When Ag₇Mg intermetallic (space group Fmmm) is calculated with DFT (LDA), the near-Fermi-level density of states (DOS, window half-width ≈ 0.2 eV) is 0.280 states/eV per atom.

We ran LDA (VWN) on NpAl₃ intermetallic (space group Pm-3m) (uniaxial strain ∥ [110]: +3%) (remark: not the ground state) and found that its near-Fermi-level density of states (DOS, window half-width ≈ 0.2 eV) is 2.000 states/eV per atom, its ⟨vF⟩ is 1.157 10⁵ m/s, its spin polarization around the Fermi energy is 73.86 % and its highest spin magnetic moment among all atomic sites is 3.346 μB. Experiment gives unstrained NpAl3 (Pm-3m) an ordered moment of 1.3 μB (polycrystal, for Np, neutron diffraction and 237Np Mössbauer spectroscopy).

We ran DFT (LDA) on Fe2B (space group I4/mcm) and found that its near-Fermi-level density of states (DOS, window half-width ≈ 0.2 eV) is 0.876 states/eV per atom, its spin polarization around the Fermi energy is -7.17 % and its highest spin magnetic moment among all atomic sites is 1.583 μB. Experiment gives Fe2B (I4/mcm) an ordered moment of 1.9 μB (tetragonal CuAl2-type, for Fe).

When BaZnGa₂In intermetallic (space group I-4m2) is calculated with DFT (LDA), the near-Fermi-level density of states (DOS, window half-width ≈ 0.2 eV) is 0.338 states/eV per atom.

We ran DFT-PBEsol on NbVRu4Zn2 (space group P4/mmm) (-0.5% uniaxial strain along [110]) and found that its near-Fermi-level density of states (DOS, window half-width ≈ 0.2 eV) is 0.634 states/eV per atom, its total energy per atom referenced to zero strain is 0.375 meV per atom and its tension-positive uniaxial stress is -1.544 GPa.

When Ta3Pt (space group Cmmm) (at 8 GPa) is calculated with DFT (r2SCAN), the near-Fermi-level density of states (DOS, window half-width ≈ 0.2 eV) is 0.893 states/eV per atom and the ⟨vF⟩ is 4.213 10⁵ m/s.

When FePt₆Ni intermetallic (space group P4/mmm) (under biaxial strain of +2% in the (001) plane, other dimensions fixed) is calculated with WC, the near-Fermi-level density of states (DOS, window half-width ≈ 0.2 eV) is 1.175 states/eV per atom and the highest spin magnetic moment among all atomic sites is 3.236 μB.

We ran DFT-PBEsol on TiAu₃ intermetallic (space group Pmmn) and found that its near-Fermi-level density of states (DOS, window half-width ≈ 0.2 eV) is 0.647 states/eV per atom.

We ran BEEF-vdW on magnesium cadmium tin oxide (MgCd₂SnO₄) (space group Imm2) (at 20 GPa) and found that its near-Fermi-level density of states (DOS, window half-width ≈ 0.2 eV) is 0.117 states/eV per atom.

When ScHfCu4Ga2 (space group P4/mmm) is calculated with DFT (r2SCAN), the near-Fermi-level density of states (DOS, window half-width ≈ 0.2 eV) is 0.549 states/eV per atom.

When GeNb₆Sb (space group Pm-3) is calculated with hybrid DFT (HSE06), the near-Fermi-level density of states (DOS, window half-width ≈ 0.2 eV) is 0.885 states/eV per atom.

We ran WC on BaIrIn₂ intermetallic (space group Cmcm) (at 3 GPa) and found that its near-Fermi-level density of states (DOS, window half-width ≈ 0.2 eV) is 0.468 states/eV per atom.

We ran BEEF-vdW on Ni₃AuCu₂Sn₂ intermetallic (space group Amm2) and found that its near-Fermi-level density of states (DOS, window half-width ≈ 0.2 eV) is 0.545 states/eV per atom.

We ran DFT (r2SCAN) on nickel germanide (NiGe) (space group I4/mmm) and found that its near-Fermi-level density of states (DOS, window half-width ≈ 0.2 eV) is 0.430 states/eV per atom, its ⟨vF⟩ is 6.164 10⁵ m/s and its energy relative to the P213 phase is -42.54 meV per atom.

We ran hybrid DFT (HSE06) on Co₂Pd₂Pt₃ intermetallic (space group Imm2) and found that its near-Fermi-level density of states (DOS, window half-width ≈ 0.2 eV) is 0.445 states/eV per atom, its spin polarization around the Fermi energy is -44.94 % and its highest spin magnetic moment among all atomic sites is 2.450 μB.

We ran DFT-PBEsol on Cd4Ag5 (space group I4/mmm) and found that its near-Fermi-level density of states (DOS, window half-width ≈ 0.2 eV) is 0.276 states/eV per atom.